[HSE06@PBE] InGaS2, isolated sheet (remark: doubtful): E_vac − E_VBM = 7.00 eV
[DFT-LDA] ScAlO3 (scandium orthoaluminate) in R32, No. 155, P = 8 GPa: calculated band gap = 4.37 eV
[GGA-PBE] Ho2Co6Zn9Ge2 in R-3m, No. 166: formation energy = -0.19 eV per atom
[r²SCAN] KMgP in P4/nmm, No. 129 (remark: without LO-TO splitting): top zone-centre optical mode = 347 cm-1
[r2SCAN+SOC] SnTe2 in P-3m1: DOS within ~0.2 eV of EF = 0.499 states/eV per atom, ⟨vF⟩ = 9.007 10⁵ m/s
[GGA-PBE] Al2PAs in P3m1: lowest ω_opt(Γ) (< 0 if imaginary) = 87.58 cm-1, average high-frequency dielectric constant = 8.808
[PET-OMat-S (machine-learned potential)] PdPb2 in I4/mcm, No. 140, (001) in-plane biaxial strain of +4.5%: average volume per atom = 25.3 Å^3/atom; vs experimental value: unstrained PdPb2 (I4/mcm): volume 22.95 Å³/atom (diffraction)
[DFT-LDA] GeSi11 in C2, No. 5, +2.25% shear deformation between [100] and [010] (remark: doubtful: the gap is so narrow that the bands may be inverted): average electron effective mass = 0.34 m_e
[GGA-PBE] MgCdW2O8 in P2, No. 3 (remark: doubtful): hole effective mass mh* harmonically averaged over directions = 2.393 m_e
[GGA-PBEsol] Pt6ZnSn in P4/mmm (remark: doubtful: it includes the strain energy of another functional's geometry): formation energy = -0.37 eV per atom
[GGA-PBEsol] ScCu2GaO4 in C2/m, No. 12 (remark: without LO-TO splitting): top zone-centre optical mode = 693 cm-1
[r²SCAN] HfW2TiO8 in Cmm2, No. 35, (001) in-plane biaxial strain of -1.5%: DOS within ~0.4 eV of EF = 0.454 states/eV per atom
[rVV10] CdSn3O4 in P4mm, No. 99 (remark: without LO-TO splitting): top zone-centre optical mode = 497 cm-1
[DFT-LDA] W2MoTe6, sheet: conduction band minimum below the vacuum level = 3.84 eV
[GGA-PBEsol] VMnZn6 in P4/mmm, No. 123, biaxially strained by -2.4% in the (001) plane, cell otherwise fixed: DOS within ~0.2 eV of EF = 0.411 states/eV per atom, electron spin polarization in an energy window around EF = 4.90 %, largest local spin magnetic moment μ_spin = 2.159 μ_B, energy relative to the unstrained structure = 15.35 meV per atom, mean in-plane normal stress in the tension-positive convention = -7.481 GPa
[GGA-PBE] MgCu2O3 in Pmmn, No. 59, (001) in-plane biaxial strain of +1.5%: calculated band gap = 0.00 eV; vs experimental value: unstrained MgCu2O3 (Pmmn): band gap 1.0 eV
[SCAN] Sn2SbVO6 in Pmm2, No. 25: DOS within ~0.2 eV of EF = 0.161 states/eV per atom, electron spin polarization in an energy window around EF = 42.05 %, largest local spin magnetic moment μ_spin = 0.982 μ_B
[PBE+D3(BJ)] GeSiCSn in R3m, -3% biaxial strain in the (0001) plane, other dimensions held: DOS within ~0.2 eV of EF = 0.074 states/eV per atom
[GGA-PBE] NaSmS2 in P4/mmm, No. 123, (001) in-plane biaxial strain of -2.4%: net magnetization = 1.25 μB per atom
[GGA-PBE] TiNiSi2 in P4/mmm: DOS within ~0.2 eV of EF = 0.472 states/eV per atom, ⟨vF⟩ = 4.344 10⁵ m/s
[r2SCAN+D3(BJ)] YSc2Ga2N5 in Imm2, +1.6% uniaxial strain along [001]: average volume per atom = 11.4 Å^3/atom
[GGA-PBEsol] L10 PdPt: bulk modulus K = 249 GPa
[PET-OMat-S (machine-learned potential)] RhAl3 in Pm-3m, +2% uniaxial strain along [111]: lowest ω_opt(Γ) (< 0 if imaginary) = 95.23 cm-1
[BLYP] NaNbO2S in P4/mmm, No. 123, P = 15 GPa (remark: doubtful): hole effective mass mh* harmonically averaged over directions = 0.203 m_e